First-principles data

Measurements on LuVO4 (zircon type, I41/amd) find a thermal conductivity of 7.96 W/(m K) (along a). Boltzmann equation in PET-MAD, on a structure that the potential relaxed and DFT didn't gives LuVO4 (lutetium vanadium oxide) (space group I4_1/a) (temperature: 300) a MLIP-BTE ⟨κ_lat⟩ at 300 K of 5.44 W/m-K, a MLIP-BTE lattice thermal conductivity κ_L in the best-conducting direction at 300 K of 6.06 W/m-K, a MLIP-BTE phonon thermal conductivity at 300 K, minimised over all directions of 4.20 W/m-K, a MLIP-based Boltzmann-transport lattice thermal conductivity anisotropy (highest/lowest direction) at 300 K of 1.44, an isotopically pure mean κ_L at 300 K (MLIP, BTE) of 5.44 W/m-K and a MLIP-predicted mean relative line width of the phonon modes at 300 K from the Peierls-Boltzmann equation of 2.1 %.

As measured, SiO2 (P42/mnm) has an optical gap of 8.75 eV (single crystal, 290 K, optical absorption threshold). HSE06 predicts that SiO2 (space group I-42d) has a calculated direct band gap of 7.71 eV.

r2SCAN+rVV10 gives CsSb2I7 (space group Fmm2) a net magnetic moment μ of 0.00 μ_B/atom.

r2SCAN predicts that Ba2AlNbO6 (barium aluminum niobium oxide) (space group P-3m1) has a volume per atom of 13.1 Å^3/atom.

r2SCAN predicts that Zr2SiAs3 (space group P-4m2) has a net magnetic moment μ of 0.00 μ_B/atom.

HSE06 predicts that Na3LuTiO5 (sodium lutetium titanium oxide) (space group C2) (remark: without LO-TO splitting) has a highest phonon wavenumber at q = 0 (without LO–TO splitting) of 665 cm⁻¹.

r2SCAN+rVV10 predicts that NaAs4O6Br (space group P6/mmm) (remark: without LO-TO splitting) has a highest phonon wavenumber at q = 0 (without LO–TO splitting) of 818 cm⁻¹.

r2SCAN+rVV10, at 0 K, by one route predicts that Ag2CdO(CO3) (space group Pmn2_1) has a spontaneous electric polarisation (P_s) of 15.7 μC/cm².

r2SCAN gives LaGaSe2 (space group R-3m) a calculated E_gap of 1.37 eV.

In the lab, Li2SO4 (P21/c) shows a volume of 11.70 Å³/atom (diffraction). r2SCAN gives monoclinic Li2SO4 a volume per atom of 11.7 Å^3/atom.

r2SCAN+rVV10 predicts that Na2Ti2As2O (space group I4/mmm) has a formation enthalpy of -1.45 eV atom⁻¹.

PBEsol predicts that Pd2Bi2Sb (space group R3m) has an electron-phonon-coupling-weighted log-average phonon energy of 4.4 meV, a London magnetic penetration depth of the defect-free crystal of 51 nm, a clean-limit coherence length of 303 nm, a superconducting gap anisotropy on the Fermi surface of 22 % and a product λ⟨ω²⟩ of EPC constant and mean square phonon frequency of 47 meV².

HSE06+D3 predicts that ZnH(BF4) (space group C2/c) has a calculated direct band gap of 6.66 eV, a density of 3.09 g cm⁻³ and a decomposition energy (negative if stable) of 5 meV/atom.

r2SCAN+rVV10 predicts that TiWO2(PO4)2 (space group P4/n) has a pressure derivative of the average refractive index (dn/dP) of 18.14 10⁻³ per GPa, a highest photoelastic stress coefficient of 18.21 per TPa, a highest AO figure of merit for longitudinal acoustic waves of 78.1 10⁻¹⁵ s³/kg and a maximum Brillouin figure of merit n⁷p²/(ρv) of 482.3 10⁻⁹ m² s/kg.

HSE06 predicts that Cu2Ga2Se3S (space group C2) has a volume per atom of 21.3 Å^3/atom.

When AgGaS2 (I-42d) is measured, the thermal conductivity is 0.015 W/(cm K) (chalcopyrite). Boltzmann equation in PET-OMAD, on a structure that the potential relaxed and DFT didn't gives chalcopyrite AgGaS2 (space group I-42d) (temperature: 300) a MLIP-BTE ⟨κ_lat⟩ at 300 K of 1.50 W/m-K, a MLIP-BTE lattice thermal conductivity κ_L in the best-conducting direction at 300 K of 1.56 W/m-K, a MLIP-BTE phonon thermal conductivity at 300 K, minimised over all directions of 1.47 W/m-K, a MLIP-based Boltzmann-transport lattice thermal conductivity anisotropy (highest/lowest direction) at 300 K of 1.06, an isotopically pure mean κ_L at 300 K (MLIP, BTE) of 1.51 W/m-K and a MLIP-predicted mean relative line width of the phonon modes at 300 K from the Peierls-Boltzmann equation of 2.8 %.

r2SCAN predicts that TlCdCl3 (thallium cadmium chloride) (space group Pnma) has an electronic part of the relative permittivity (ε_el) of 3.94.

r2SCAN+D4 predicts that GaAsCl8 (space group F-43m) has a net magnetic moment μ of 0.00 μ_B/atom.

r2SCAN+rVV10 gives RbSnBr3 (space group Imma) a net magnetic moment μ of 0.00 μ_B/atom.

r2SCAN gives LiZn4P3 (lithium zinc phosphide) (space group R3m) an electronic part of the relative permittivity (ε_el) of 11.37.

r2SCAN predicts that TiWC2 (space group P63/mmc) has a density of 10.50 g cm⁻³, a cohesive energy of 7.57 eV atom⁻¹ and a density of states at the Fermi level of 0.09 per eV per atom.

r2SCAN predicts that Zn(H2PO2)2 (space group Pmma) has a formation enthalpy of -1.21 eV atom⁻¹.

r2SCAN+rVV10 predicts that RhSi3As3 (space group Cm) has a formation enthalpy of -0.34 eV atom⁻¹.

r2SCAN, for the best-conducting or the mean polarisation predicts that LiCaHg intermetallic (space group Pnma) has a lowest plasmon energy for the electric field along the most conductive direction or averaged over directions of 4.01 eV.